Task: estimate the r²SCAN+U shifted to the HSE06 gap result for CeCrF5 (space group C2/c).
Answer: long-wavelength refractive index 1.49, ε_∞ 2.22, index of refraction at 589 nm 1.50, birefringence in the long-wavelength limit 0.008, Δn at 589 nm 0.004 and Abbe value 47

Task: estimate the GW (G₀W₀@r²SCAN) result for monoclinic Sr2CoB2O6 (space group C2/m).
Answer: calculated band gap E_g 4.5 eV
In the lab, it shows a band gap of 3.5 eV (powder, UV-vis diffuse reflectance).

Q: What does r²SCAN give for tetragonal Ga3Ni12V (space group P4/mmm)?
A: The V 3d orbital occupancy per atom is 3.9, the normalized first moment of the occupied V 3d projected density of states about E_F is -2.85 eV, the Ni 3d orbital occupancy per atom is 8.8, the normalized first moment of the occupied Ni 3d projected density of states about E_F is -2.05 eV, the Ga 4s orbital occupancy per atom is 1.3 and the normalized first moment of the occupied Ga 4s projected density of states about E_F is -7.48 eV.

Task: estimate the r²SCAN result for ScMgNiGa (space group F-43m).
Answer: density of electronic states at ε_F 0.58 per eV per atom

Q: What does r²SCAN+rVV10 give for KNa2RhBr6 (space group R3)?
A: The K 3p orbital occupancy per atom is 6.0, the band center ε_3p − E_VBM of occupied K states is -12.51 eV, the Rh 4d orbital occupancy per atom is 7.8, the band center ε_4d − E_VBM of occupied Rh states is -1.81 eV, the Br 4p orbital occupancy per atom is 5.5 and the band center ε_4p − E_VBM of occupied Br states is -1.88 eV.

Task: estimate the r²SCAN+rVV10 result for monoclinic NpLiICl4 (space group C2/m).
Answer: ΔE_hull 120 meV per atom, energy of cohesion 3.83 eV per atom, ρ_calc 4.06 g/cc and DFT+SOC formation energy -1.931 eV per atom

Task: estimate the HSE06 result for monoclinic Mn2CrP3O12 (space group C2/c).
Answer: largest magnitude of the magnetisation integrated over one Mn-centred atomic sphere 3.26 Bohr magnetons and largest magnitude of the magnetisation integrated over one Cr-centred atomic sphere 2.51 Bohr magnetons

Task: estimate the r²SCAN+U+rVV10 result for monoclinic YbCoO2H2Cl2 (space group Pm).
Answer: ⟨q_Bader⟩(Yb) 1.78 e, ⟨q_Bader⟩(Co) 1.20 e, ⟨q_Bader⟩(O) -1.31 e, ⟨q_Bader⟩(H) 0.59 e and ⟨q_Bader⟩(Cl) -0.76 e

Q: What does r²SCAN+rVV10 give for monoclinic Bi2La6As3Te (space group C2/m)?
A: The density of electronic states at ε_F is 0.23 per eV per atom.

Q: What does r²SCAN with spin–orbit coupling give for Rb2AgAlAs2 (space group Ibam)?
A: The hole-band spin splitting is 0.00 meV, the linear-in-k valence-band spin-splitting parameter is 0.00 eV Å, the conduction-electron spin splitting is 0.00 meV and the spin-splitting parameter α of the conduction band is 0.00 eV Å.

Q: What does r²SCAN give for tetragonal AlFeRh2 (space group P4/mmm)?
A: The ⟨q_Bader⟩(Rh) is -1.37 e, the ⟨q_Bader⟩(Fe) is 0.71 e and the ⟨q_Bader⟩(Al) is 2.02 e.

Task: estimate the r²SCAN+rVV10 result for tetragonal Ga2TlNaTe4 (space group I422).
Answer: minimum Ga–Te interatomic distance 2.65 angstrom and minimum Na–Tl interatomic distance 3.42 angstrom